Computed values

orthorhombic SrHfO3 (Pnma)
functional: PBE0@PBE
calculated smallest valence-to-conduction band gap at the same k-point: 6.812 eV
experiment: SrHfO3 (Pnma): band gap 6.1 eV (film, spectroscopic ellipsometry)

Cu3Au-type PtNi3
functional: MACE-MPA-0 (machine-learned potential)
formation energy per atom: -0.06 eV/atom

CaCdSn2 (P4/mmm), +1.2% biaxial strain in the (001) plane
functional: RPBE
mean density of states in a window of roughly ±0.2 eV centred on E_F: 0.404 states/eV per atom

Ga4BAs2Sb3 (R3m)
functional: PBE
formation energy per atom: -0.04 eV/atom

hexagonal perovskite RbNiCl3, -1.5% biaxial strain in the (0001) plane
functional: r2SCAN
remark: without LO-TO splitting
highest optical phonon frequency at Γ: 294 cm⁻¹

Fe3Mn2Ni7 (Pmmm)
functional: PBE
mass per unit volume: 8.275 g/cm3
average nearest-neighbor distance: 2.503 Å
a: 3.524 Å
length of lattice vector b: 3.589 Å
lattice parameter c: 10.92 Å
average Mn-site bond length (12 nearest neighbors): 2.549 Å

Hf3Nb3C2N4 (Cm)
functional: r2SCAN
mass per unit volume: 10.89 g/cm3
average nearest-neighbor distance: 2.222 Å
a: 16.49 Å
length of lattice vector b: 3.178 Å
lattice parameter c: 5.518 Å
angle β between the conventional lattice vectors a and c: 109.4 degrees

Sr3MgCoO6 (R-3c), spins alternating (0001) planes
functional: PBE+U
remark: doubtful: it includes the strain energy of another functional's geometry
relative energy (reference: run with ferromagnetic initial moments): -47.26 meV per Co atom

Cs2PbSnBr6 (Fm-3m), -0.8% uniaxial strain along [001]
functional: LDA
mean atomic volume: 37.4 Å^3/atom

OsS2 (Pa-3), on the lattice of OsSe2
functional: PBE
calculated electronic band gap: 0.00 eV
experiment: unstrained OsS2 (Pa-3): optical gap 2.0 eV (298 K)

fluorite CdF2, at 3 GPa
functional: r2SCAN
calculated electronic band gap: 3.81 eV
experiment: CdF2 (Fm-3m) at ambient pressure: optical gap 8.0 eV (reflection spectroscopy)

HgPbS2 (P4/mmm)
functional: vdW-DF2
wavenumber of the lowest-lying optical phonon at the Brillouin zone centre (negative if imaginary): 20.40 cm⁻¹

PdNi3Si4 (Pm), +1.2% uniaxial strain along [001]
functional: SevenNet-l3i5 (machine-learned potential)
strain energy E_s: 0.481 meV/atom
uniaxial normal stress (compression negative): 1.019 GPa

Ni2InBi (P4mm)
functional: r2SCAN
formation energy per atom: 0.17 eV/atom

YScGaN3 (Imm2), -1.5% biaxial strain in the (001) plane
functional: PBEsol
longest center-to-vertex distance in the Y coordination polyhedron: 2.378 Å
strain component in the direction normal to (001): 0.909 %

W3Ta5 (P2/m), +1.5% shear strain between [001] and [010]
functional: r2SCAN
average nearest-neighbor distance: 2.756 Å
min. Ta–1NN distance: 2.750 Å
longest center-to-vertex distance in the Ta coordination polyhedron: 3.326 Å

ordered Mg0.25Cd0.25Zn0.5S (Pm), on the lattice of MgCdZn2Se4
functional: GLLB-SC
calculated smallest valence-to-conduction band gap at the same k-point: 2.772 eV

ordered Hf2.5Ti0.5CN2 (P-3m1)
functional: MACE-MPA-0 (machine-learned potential)
polycrystalline shear modulus in the Voigt-Reuss-Hill approximation: 159.5 GPa
Hill-averaged Young's modulus: 399.1 GPa
elastic constant C11: 478.1 GPa
elastic constant C12: 157.8 GPa
elastic constant C13: 173.2 GPa
elastic constant C33: 443.6 GPa

AuAg3In3Ga (Amm2)
functional: PET-OMat-S (machine-learned potential)
mean atomic volume: 20.4 Å^3/atom

Pb2ZrSnO6 (Amm2), -2% biaxial strain in the (100) plane
functional: r2SCAN
average in-plane stress (σ_xx + σ_yy)/2 (tensile > 0): -6.227 GPa

trigonal Se (P3121)
functional: PBE
wavenumber of the lowest-lying optical phonon at the Brillouin zone centre (negative if imaginary): 87.16 cm⁻¹

ordered Ge0.5Si0.5O2 (I4_1md), +1.5% uniaxial strain along [001]
functional: GLLB-SC
calculated smallest valence-to-conduction band gap at the same k-point: 5.089 eV

ordered Hf0.5Zr0.5O2 (P-4m2), -0.8% uniaxial strain along [110]
functional: PBE
wavenumber of the lowest-lying optical phonon at the Brillouin zone centre (negative if imaginary): 60.85 cm⁻¹
ε_∞ (isotropic average): 5.253
directionally averaged long-wavelength refractive index: 2.292

Ti4CrC5 (R-3m), -1.5% biaxial strain in the (0001) plane
functional: PBE
a: 2.978 Å
lattice parameter c: 37.40 Å
mass per unit volume: 5.263 g/cm3
average nearest-neighbor distance: 2.111 Å
min. Cr–1NN distance: 2.059 Å
longest center-to-vertex distance in the Cr coordination polyhedron: 2.059 Å